Within DFT-PBEsol, AlGe2TaO6 (Fm-3m) is found to have a lattice constant a of 7.654 Å, a density of 6.653 g/cm³ and a mean distance to the nearest neighbour of 2.043 Å. rock-salt potassium hydride was studied in DFT-PBEsol, where its lattice constant a equals 5.576 Å, its density equals 1.537 g/cm³ and its mean distance to the nearest neighbour equals 2.788 Å. Measurements on KH (Fm-3m) find a = 5.708 Å (fcc) and a density of 1470 kg/m³, or 1.47 g/cm³ (298 K). CuAlC2O6 (R-3) was studied in DFT-PBEsol, where its lattice constant a equals 4.574 Å, its lattice constant c equals 14.90 Å, its density equals 3.886 g/cm³, its mean distance to the nearest neighbour equals 1.447 Å, its shortest distance from Cu to its first shell of neighbours equals 2.241 Å and its longest distance from Cu to its first shell of neighbours equals 2.241 Å. Sr2LaRuO6 (R-3) was studied in DFT-PBE, where its lattice constant a equals 6.066 Å, its lattice constant c equals 14.21 Å, its density equals 5.625 g/cm³, its mean distance to the nearest neighbour equals 2.131 Å, its shortest distance from O to its first shell of neighbours equals 1.980 Å and its longest distance from O to its first shell of neighbours equals 1.980 Å. SiGe (Imm2) was studied in DFT-PBE, where its lattice constant a equals 3.965 Å, its lattice constant b equals 11.88 Å, its lattice constant c equals 5.598 Å, its density equals 3.806 g/cm³, its mean distance to the nearest neighbour equals 2.395 Å and its shortest distance from Si to another atom equals 2.365 Å. KCoF3 (P4/mmm) (at 1.5 GPa) was studied in DFT-r2SCAN (remark: doubtful: the run may have ended in a false, metastable or unconverged electronic or spin state), where its lattice constant a equals 3.998 Å and its lattice constant c equals 4.038 Å. Within DFT-PBEsol, WNbO4 (Cmmm) ([010] axis strained uniaxially by -1.5%) is found to have a lattice constant a of 6.961 Å, a lattice constant b of 6.924 Å, a lattice constant c of 2.782 Å, a density of 8.439 g/cm³, a mean distance to the nearest neighbour of 1.976 Å and a shortest distance from O to its first shell of neighbours of 1.954 Å. Within DFT-PBE, TiMoC (I-4m2) is found to have a lattice constant a of 4.267 Å, a lattice constant c of 8.577 Å, a density of 6.628 g/cm³, a mean distance to the nearest neighbour of 2.047 Å, a shortest distance from Mo to its first shell of neighbours of 2.002 Å and a longest distance from Mo to its first shell of neighbours of 2.138 Å. orthorhombic cesium lead bromide ([100] axis strained uniaxially by +2%) was studied in DFT-r2SCAN, where its lattice constant a equals 10.04 Å, its lattice constant b equals 4.579 Å, its lattice constant c equals 16.85 Å, its density equals 4.970 g/cm³, its mean distance to the nearest neighbour equals 3.119 Å and its shortest distance from Pb to its first shell of neighbours equals 2.868 Å. In experiments on CsPbBr3 (Pnma), a = 8.258 Å (powder XRD, on the paper's own axes). In experiments on unstrained CsPbBr3 (orthorhombic, Pnma), the density is 4.87 g/cm³ (300 K). Na3Li3CdBr8 (C2/m) (-1.5% biaxial strain in the (100) plane) was studied in DFT-PBEsol, where its lattice constant a equals 11.37 Å, its lattice constant b equals 11.22 Å, its lattice constant c equals 7.855 Å, its density equals 3.850 g/cm³, its mean distance to the nearest neighbour equals 2.771 Å and its shortest distance from Li to its first shell of neighbours equals 2.727 Å. RbNaLi2Cl6 (Pmm2) was studied in DFT-PBEsol, where its lattice constant a equals 4.815 Å, its lattice constant b equals 10.29 Å, its lattice constant c equals 4.675 Å, its density equals 2.401 g/cm³, its mean distance to the nearest neighbour equals 2.601 Å and its shortest distance from Rb to its first shell of neighbours equals 3.320 Å. Within PBE+D3(BJ), BeZnSeTe (Pmm2) is found to have a lattice constant a of 3.932 Å, a lattice constant b of 3.959 Å, a lattice constant c of 5.720 Å, a density of 5.241 g/cm³, a mean distance to the nearest neighbour of 2.467 Å and a shortest distance from Se to its first shell of neighbours of 2.430 Å. Within DFT-PBEsol, SrMg2Bi2 (P-3m1) ([11-20] axis strained uniaxially by -1.2%) is found to have a lattice constant a of 4.790 Å, a lattice constant c of 7.912 Å, a density of 5.899 g/cm³, a mean distance to the nearest neighbour of 3.013 Å, a shortest distance from Bi to its first shell of neighbours of 2.919 Å and a longest distance from Bi to its first shell of neighbours of 2.965 Å. Within DFT-PBE, Zr4C3N (R-3m) is found to have a lattice constant a of 3.316 Å, a lattice constant c of 32.42 Å, a density of 6.695 g/cm³, a mean distance to the nearest neighbour of 2.319 Å, a shortest distance from Zr to its first shell of neighbours of 2.295 Å and a longest distance from Zr to its first shell of neighbours of 2.383 Å. Eu2NdMn6Si6 (I4/mmm) was studied in PBE+U, where its lattice constant a equals 3.979 Å and its lattice constant c equals 31.94 Å. zinc-blende GaN (F-43m) (+1.5% uniaxial strain along [111]) was studied in DFT-PBEsol, where its lattice constant a equals 4.511 Å, its density equals 6.058 g/cm³, its mean distance to the nearest neighbour equals 1.950 Å, its shortest distance from Ga to its first shell of neighbours equals 1.950 Å, its longest distance from Ga to its first shell of neighbours equals 1.963 Å and its mean transverse strain equals -0.258 %. Experiment gives unstrained GaN (cubic, F-43m) a = 4.52 Å (300 K). Experiment gives unstrained GaN (zincblende, F-43m) a density of 6.095 g/cm³. Within DFT-PBEsol, LaScO3 (P63/mmc) is found to have a lattice constant a of 3.736 Å, a lattice constant c of 12.22 Å, a density of 5.210 g/cm³, a mean distance to the nearest neighbour of 2.122 Å, a shortest distance from Sc to its first shell of neighbours of 2.019 Å and a longest distance from Sc to its first shell of neighbours of 2.157 Å. As measured, LaScO3 (perovskite, Pnma) has a density of 5.786 g/cm³ (from unit-cell volume). Within DFT-PBEsol, Ti3AlN (Pm-3m) is found to have a lattice constant a of 4.092 Å, a density of 4.475 g/cm³ and a mean distance to the nearest neighbour of 2.215 Å. When it is measured, a = 4.112 Å (cubic). NbWV2O8 (P2/m) ([100] axis strained uniaxially by +2%) was studied in DFT-PBE, where its lattice constant a equals 4.842 Å, its lattice constant b equals 2.927 Å, its lattice constant c equals 9.379 Å, its density equals 6.331 g/cm³, its mean distance to the nearest neighbour equals 1.975 Å and its shortest distance from V to its first shell of neighbours equals 1.959 Å. Mg2InVO6 (Cc) (+3% (001) biaxial strain) was studied in DFT-r2SCAN, where its lattice constant a equals 11.38 Å, its lattice constant b equals 8.142 Å, its lattice constant c equals 5.724 Å, its density equals 4.231 g/cm³, its mean distance to the nearest neighbour equals 1.911 Å and its shortest distance from O to its first shell of neighbours equals 1.717 Å. Ge3Si5 (Cm) (P = 8 GPa) was studied in DFT (LDA), where its lattice constant a equals 14.05 Å, its lattice constant b equals 3.762 Å, its lattice constant c equals 6.511 Å, its density equals 3.901 g/cm³ and its mean distance to the nearest neighbour equals 2.301 Å. Within DFT-PBEsol, AlB2-type scandium diboride is found to have a lattice constant a of 3.129 Å, a lattice constant c of 3.488 Å, a density of 3.739 g/cm³ and a mean distance to the nearest neighbour of 2.041 Å. In experiments on ScB2 (P6/mmm), a = 3.146, c = 3.518 Å (hexagonal) and the density is 3.67 g/cm³ (hexagonal). Au5As (R32) was studied in DFT-PBEsol, where its lattice constant a equals 5.072 Å, its lattice constant c equals 14.13 Å, its density equals 16.77 g/cm³ and its mean distance to the nearest neighbour equals 2.894 Å. Within DFT-PBE, BaZn2 (Imma) is found to have a lattice constant a of 4.562 Å, a lattice constant b of 7.770 Å, a lattice constant c of 9.719 Å, a density of 5.168 g/cm³, a mean distance to the nearest neighbour of 2.891 Å and a shortest distance from Ba to its first shell of neighbours of 3.547 Å. β-potassium carbonate (C2/c) was studied in DFT-r2SCAN, where its lattice constant a equals 5.597 Å, its lattice constant b equals 10.05 Å, its lattice constant c equals 6.740 Å, its density equals 2.466 g/cm³, its mean distance to the nearest neighbour equals 1.774 Å and its β of the conventional cell equals 101.0 °. As measured, K2CO3 (P21/c) has a density of 2.4 g/cm³. MgZn2O3 (P3m1) (+2.25% (0001) biaxial strain) was studied in DFT-PBE, where its lattice constant a equals 3.368 Å, its lattice constant c equals 15.37 Å, its density equals 4.467 g/cm³, its mean distance to the nearest neighbour equals 2.015 Å, its shortest distance from Zn to its first shell of neighbours equals 2.020 Å and its longest distance from Zn to its first shell of neighbours equals 2.035 Å. Within DFT-PBE, a freestanding sheet of tin monoxide (SnO) is found to have a lattice constant a of 3.846 Å, a mean distance to the nearest neighbour of 2.255 Å, a height between the outermost atoms of 2.356 Å, a shortest distance from O to its first shell of neighbours of 2.255 Å and a longest distance from O to its first shell of neighbours of 2.255 Å. Na3Ag2NiO4 (Pmn21) was studied in PBE+U, where its lattice constant a equals 7.775 Å, its lattice constant b equals 5.905 Å and its lattice constant c equals 6.165 Å. W2MoO9 (Cmmm) (+1.5% (001) biaxial strain) was studied in DFT-PBE, where its lattice constant a equals 7.571 Å, its lattice constant b equals 13.09 Å, its lattice constant c equals 3.823 Å, its density equals 5.329 g/cm³, its mean distance to the nearest neighbour equals 1.925 Å and its shortest distance from Mo to its first shell of neighbours equals 1.911 Å. fluorite-type cobalt disilicide ([111] axis strained uniaxially by -0.5%) was studied in DFT-PBEsol, where its lattice constant a equals 5.309 Å, its density equals 5.110 g/cm³, its mean distance to the nearest neighbour equals 2.295 Å, its shortest distance from Co to its first shell of neighbours equals 2.295 Å, its longest distance from Co to its first shell of neighbours equals 2.300 Å and its mean transverse strain equals 0.137 %. In the lab, unstrained CoSi2 (CaF2 structure, Fm-3m) shows a = 5.356 Å (298 K). In the lab, unstrained CoSi2 (cubic, Fm-3m) shows a density of 4.9 g/cm³ (298 K). DyNi2Ga (Pnma) was studied in DFT-PBE, where its lattice constant a equals 7.128 Å, its lattice constant b equals 6.539 Å and its lattice constant c equals 5.520 Å. Within PBE+D3(BJ), NbWS2Se2 (Pm) ([010] axis strained uniaxially by +0.75%) is found to have a lattice constant a of 5.664 Å, a lattice constant b of 3.304 Å, a lattice constant c of 12.39 Å, a density of 7.141 g/cm³, a mean distance to the nearest neighbour of 2.475 Å and a shortest distance from S to its first shell of neighbours of 2.420 Å.